{"compound": "L10 CoPd", "system": "(001)-plane biaxial strain: +2%", "method": "PBEsol", "length of lattice vector a [angstrom]": 2.682, "unit-cell parameter c [angstrom]": 3.605, "D_calc [g/cm³]": 10.59, "average nearest-neighbour interatomic distance [angstrom]": 2.616, "shortest Pd–neighbor distance in the first coordination shell [angstrom]": 2.616, "longest center-to-vertex distance in the Pd coordination polyhedron [angstrom]": 2.682}
{"compound": "O₈Si₃Zr", "space_group": "P3, No. 143", "system": "uniaxial strain ∥ [0001]: +1.6%", "method": "r2SCAN", "length of lattice vector a [angstrom]": 5.260, "unit-cell parameter c [angstrom]": 9.287, "D_calc [g/cm³]": 2.265, "average nearest-neighbour interatomic distance [angstrom]": 1.643, "shortest O–neighbor distance in the first coordination shell [angstrom]": 1.609, "longest center-to-vertex distance in the O coordination polyhedron [angstrom]": 1.623}
{"compound": "CuO₃Sr₂", "space_group": "Immm, No. 71", "system": "(001)-plane biaxial strain: -0.8%", "method": "PBE", "length of lattice vector a [angstrom]": 3.524, "lattice constant b [angstrom]": 3.946, "unit-cell parameter c [angstrom]": 12.77, "D_calc [g/cm³]": 5.365, "average nearest-neighbour interatomic distance [angstrom]": 2.161, "shortest Cu–neighbor distance in the first coordination shell [angstrom]": 1.973, "experiment": "CuO3Sr2 (orthorhombic chain cuprate, Immm): a = 12.72, b = 3.904, c = 3.496 Å (powder X-ray diffraction, on the paper's own axes)"}
{"compound": "cubic SrSnO3", "space_group": "Pm-3m", "system": "-1% uniaxial strain along [111]", "method": "PBE", "length of lattice vector a [angstrom]": 4.106, "D_calc [g/cm³]": 6.103, "average nearest-neighbour interatomic distance [angstrom]": 2.220, "shortest Sr–neighbor distance in the first coordination shell [angstrom]": 2.891, "longest center-to-vertex distance in the Sr coordination polyhedron [angstrom]": 2.915, "mean strain normal to the load axis [%]": 0.265, "experiment": "unstrained SrSnO3 (perovskite, Pnma): density 6.434 g/cm³ (from unit-cell volume)"}
{"compound": "Mn₂P", "space_group": "P-62m, No. 189", "method": "PBE", "length of lattice vector a [angstrom]": 6.073, "unit-cell parameter c [angstrom]": 3.258, "D_calc [g/cm³]": 6.743, "average nearest-neighbour interatomic distance [angstrom]": 2.320, "experiment": "a = 6.07, c = 3.45 Å (C22 (Fe2P type)), density 6.33 g/cm³"}
{"compound": "Cl₄CrFe", "space_group": "Cm, No. 8", "method": "rev-vdW-DF2", "length of lattice vector a [angstrom]": 6.296, "lattice constant b [angstrom]": 3.458, "unit-cell parameter c [angstrom]": 11.60, "D_calc [g/cm³]": 3.285, "average nearest-neighbour interatomic distance [angstrom]": 2.417, "lattice parameter β (conventional cell) [deg]": 92.94}
{"compound": "Mn₃O₉Pr₂Sr", "space_group": "C2/c, No. 15", "method": "PBE+U", "length of lattice vector a [angstrom]": 9.604, "lattice constant b [angstrom]": 5.593, "unit-cell parameter c [angstrom]": 13.42, "lattice parameter β (conventional cell) [deg]": 90.10}
{"compound": "Ga₂SSe", "space_group": "P6₃mc, No. 186", "system": "(0001)-plane biaxial strain: -0.75%", "method": "PBE+D3(BJ)", "length of lattice vector a [angstrom]": 3.652, "unit-cell parameter c [angstrom]": 15.74, "D_calc [g/cm³]": 4.575, "average nearest-neighbour interatomic distance [angstrom]": 2.402, "shortest Se–neighbor distance in the first coordination shell [angstrom]": 2.442, "longest center-to-vertex distance in the Se coordination polyhedron [angstrom]": 2.442}